Computed values

Within EAM (force field), Co₆NiPt (P4/mmm) (superlattice period 1 + 1) is found to have a B0 of 181 GPa.

GeSeS (P2₁/c) (superlattice period 2 + 2) was studied in MACE-MPA-0+D3(BJ) (machine-learned potential), where its B0 equals 17 GPa.

BaCuSb (P6₃/mmc) was studied in PBEsol+D3(BJ), where its B0 equals 58 GPa.

Within DFT-PBEsol, C15 TaV₂ is found to have a B0 of 212 GPa. Experiment gives it a bulk modulus of 194 GPa (resonant ultrasound spectroscopy).